Computed values

- orthorhombic B$_{4}$MnTb [#55]: r²SCAN volume 10 Å³ per atom
- PS [P21/c]: r2SCAN+rVV10 volume 24 Å³ per atom [experiment: PS (C2/c): volume 23.57 Å³/atom (diffraction)]
- orthorhombic AlBrS [#29]: r2SCAN+rVV10 volume 26 Å³ per atom
- orthorhombic Ga$_{2}$PdSc [#63]: r²SCAN volume 17 Å³ per atom
- TaCrFe4 [P-3m1]: r²SCAN volume 13 Å³ per atom
- tetragonal Ga$_{9}$La$_{2}$Ru$_{5}$ [#139]: r²SCAN volume 17 Å³ per atom
- orthorhombic CuGdSSe$_{2}$Sn [#63]: r²SCAN volume 23 Å³ per atom
- tetragonal Ga$_{3}$Mg$_{2}$Sc [#123]: r²SCAN volume 18 Å³ per atom
- tetragonal Br$_{2}$Tl [#88]: r2SCAN+rVV10 volume 35 Å³ per atom [experiment: Br2Tl (Pnna): volume 36.14 Å³/atom (diffraction)]
- hexagonal Al$_{3}$Ca$_{3}$Ga$_{2}$ [#194]: r²SCAN volume 23 Å³ per atom
- tetragonal BaIrSn$_{5}$ [#123]: r²SCAN volume 26 Å³ per atom
- monoclinic InIrLa [#12]: r²SCAN volume 24 Å³ per atom